Q: What does r²SCAN give for omega-phase Ti?
A: The V/N is 17 Å3/atom.
Experiment gives Ti (P63/mmc) a volume of 17.64 Å³/atom (diffraction).

Q: What does GGA-PBEsol give for cubic Li2PdIn (F-43m) (+2% axial strain in the [111] direction)?
A: The D(EF) is 0.386 states/eV per atom and the avg. Fermi velocity vF is 8.617 10⁵ m/s.

Task: estimate the GGA-PBEsol result for monoclinic NiCuIn2 (C2/m).
Answer: theoretical density 8.433 g/cm^3, mean NN distance 2.593 Å, lattice parameter a 10.34 Å, lattice parameter b 8.800 Å, lattice parameter c 5.202 Å and β (conventional cell) 118.6 degrees

Task: estimate the GGA-PBEsol result for antiperovskite Ca3SnO (Pm-3m) (+6.75% shear strain between [001] and [110]).
Answer: lowest ω_opt(Γ) (< 0 if imaginary) 94.68 cm^-1

Q: What does GGA-PBEsol give for monoclinic YSc2In2N5 (C2/m)?
A: The V/N is 12 Å3/atom.

Q: What does GGA-PBE give for monoclinic LaLuF6 (P2/m)?
A: The lattice parameter a is 4.485 Å, the theoretical density is 5.581 g/cm^3 and the β (conventional cell) is 90.52 degrees.

Task: estimate the PET-OMAD-S (machine-learned potential) result for monoclinic ordered NbAs0.25P0.75 (C2) (+1% axial strain in the [010] direction).
Answer: total energy per atom referenced to zero strain 0.769 meV per atom and uniaxial stress (+ tensile, − compressive) 1.536 GPa

Q: What does HSEsol give for tetragonal SnMgO2 (P4/nmm)?
A: The calculated minimum direct energy gap is 3.285 eV.

Q: What does PET-MAD-S 1.6 (machine-learned potential) give for an ultrathin sheet of GeTe (in-plane εxx = εyy = -1%)?
A: The total energy per atom referenced to zero strain is 1.273 meV per atom and the mean in-plane stress (σxx + σyy)/2 (negative in compression) is -0.434 N/m.

Q: What does GGA-PBE give for rhombohedral ordered Cd0.5Hg0.5S0.5Se0.5 (R3m) (remark: without LO-TO splitting)?
A: The highest Γ-point phonon frequency is 233 cm^-1.

Task: estimate the PW91 result for monoclinic HfSnO4 (P21/c).
Answer: ΔE (vs. P-4m2 phase) -28.59 meV per atom

Q: What does GGA-PBE give for orthorhombic TiFe2Rh2Pt3 (Ibam)?
A: The E_f is -0.4 eV per atom.